EAM (force field) predicts that Zr2Ag (space group I4/mmm) (remark: doubtful: it relaxed to a cell whose proportions differ from the given one's by over 8%; without LO-TO splitting) has a top optical phonon of 179 cm-1.
PET-OMAD-S (machine-learned potential) gives trigonal CaCd2As2 (space group P-3m1, #164) (remark: without LO-TO splitting) a top optical phonon of 188 cm-1.
Measurements on BaTiO3 (Amm2) find a highest zone-centre phonon of 532 cm⁻¹ (Raman scattering). PBE gives orthorhombic barium titanate (space group Amm2, #38) (remark: without LO-TO splitting) a top optical phonon of 551 cm-1.
MACE-MPA-0 (machine-learned potential) gives rhombohedral ScInO3 (space group R3c, #161) (remark: without LO-TO splitting) a top optical phonon of 606 cm-1.
MACE-MPA-0 (machine-learned potential) gives Sc2YAlO6 (space group Cm) (remark: without LO-TO splitting) a top optical phonon of 773 cm-1.
PBEsol predicts that hexagonal HfNbN2 (space group P-6m2, #187) (uniaxial [11-20] strain of +2%, laterally clamped) (remark: without LO-TO splitting) has a top optical phonon of 633 cm-1.
PBEsol gives Sn2SeTe (space group P4/mmm) (on the lattice of Ge2SeTe) (remark: without LO-TO splitting) a top optical phonon of 171 cm-1.
WC gives tetragonal GaAlSb2 (space group P-4m2, #115) (+3% uniaxial strain parallel to [110]) (remark: without LO-TO splitting) a top optical phonon of 319 cm-1.
PET-OMat-S (machine-learned potential) predicts that W2ReO9 (space group Cmmm) (remark: without LO-TO splitting) has a top optical phonon of 926 cm-1.
PBE gives rhombohedral lithium bifluoride (space group R-3m, #166) (remark: without LO-TO splitting) a top optical phonon of 1544 cm-1.
SevenNet-0+D3(BJ) (machine-learned potential) predicts that trigonal Cu2GaAlO4 (space group P-3m1, #164) (remark: without LO-TO splitting) has a top optical phonon of 772 cm-1.
As measured, unstrained SiC (3C (zinc blende), F-43m) has a highest zone-centre phonon of 797.5 cm⁻¹ (292 K, FTIR reflectance). PBEsol predicts that 4H-SiC (space group P63mc) (+2% biaxial strain in the (11-20) plane, other dimensions held) (remark: without LO-TO splitting) has a top optical phonon of 861 cm-1.
PET-OMat-S (machine-learned potential) predicts that tetragonal MnFePt6 (space group P4/mmm, #123) (remark: without LO-TO splitting) has a top optical phonon of 200 cm-1.
MACE-MPA-0 (machine-learned potential) predicts that Cd5SeTe4 (space group I4/mmm) (remark: without LO-TO splitting) has a top optical phonon of 125 cm-1.
MACE-MPA-0 (machine-learned potential) predicts that rhombohedral In3AlO6 (space group R3, #146) (remark: without LO-TO splitting) has a top optical phonon of 607 cm-1.
PBEsol predicts that a 2D form of chromium oxybromide (with the lattice vectors of CrOCl) (remark: without LO-TO splitting) has a top optical phonon of 607 cm-1.
PBEsol gives rhombohedral Hf3Ge3N8 (space group R3, #146) (remark: without LO-TO splitting) a top optical phonon of 831 cm-1.
vdW-DF-C09 predicts that B2 WMo (remark: without LO-TO splitting) has a top optical phonon of 191 cm-1.
PET-MAD-S 1.6 (machine-learned potential) predicts that Mg10Al3Cd (space group Cm) (remark: without LO-TO splitting) has a top optical phonon of 316 cm-1.
optB88-vdW predicts that CaF2-type cobalt disilicide (remark: without LO-TO splitting) has a top optical phonon of 324 cm-1.
Experiment gives unstrained InP (zincblende, F-43m) a highest zone-centre phonon of 308.2 cm⁻¹ (4.2 K, quoted from earlier work). PBEsol gives ZB indium phosphide (uniaxial [110] strain of -1.5%, laterally clamped) (remark: without LO-TO splitting) a top optical phonon of 302 cm-1.
SevenNet-l3i5 (machine-learned potential) gives tetragonal Fe3Pt2 (space group P4/mmm, #123) (remark: without LO-TO splitting) a top optical phonon of 333 cm-1.
As measured, unstrained Ga2S3 (Cc) has a highest zone-centre phonon of 407 cm⁻¹ (powder, Raman scattering). PBE gives Ga2S3 (space group R-3c) (+1.2% biaxial strain in the (0001) plane) (remark: without LO-TO splitting) a top optical phonon of 337 cm-1.
PET-OMat-S (machine-learned potential) predicts that AlScGa6N8 (space group C2/m) (remark: without LO-TO splitting) has a top optical phonon of 635 cm-1.
PBEsol gives monoclinic SnCdTe2 (space group C2/m, #12) (with the lattice vectors of SnGeTe2) (remark: without LO-TO splitting) a top optical phonon of 128 cm-1.
LDA predicts that trigonal Mg4S2SeTe (space group P3m1, #156) (remark: doubtful; without LO-TO splitting) has a top optical phonon of 388 cm-1.
MACE-MPA-0 (machine-learned potential) gives Cu3Sb2P4 (space group P-43m) (remark: without LO-TO splitting) a top optical phonon of 329 cm-1.
rev-vdW-DF2 gives trigonal Cd2Ga2O5 (space group P-3m1, #164) (external pressure of 4 GPa) (remark: without LO-TO splitting) a top optical phonon of 521 cm-1.
SevenNet-0 (machine-learned potential) predicts that rhombohedral Hf2Zr2NbN5 (space group R3m, #160) (remark: without LO-TO splitting) has a top optical phonon of 548 cm-1.
MACE-MPA-0 (machine-learned potential) gives tetragonal La3CoAl2O9 (space group P4/mmm, #123) (remark: without LO-TO splitting) a top optical phonon of 633 cm-1.
PET-OMat-S (machine-learned potential) gives trigonal CrMoN2 (space group P-3m1, #164) (remark: without LO-TO splitting) a top optical phonon of 602 cm-1.
MACE-MPA-0 (machine-learned potential) gives GaAlNP (space group Pmm2) (remark: without LO-TO splitting) a top optical phonon of 498 cm-1.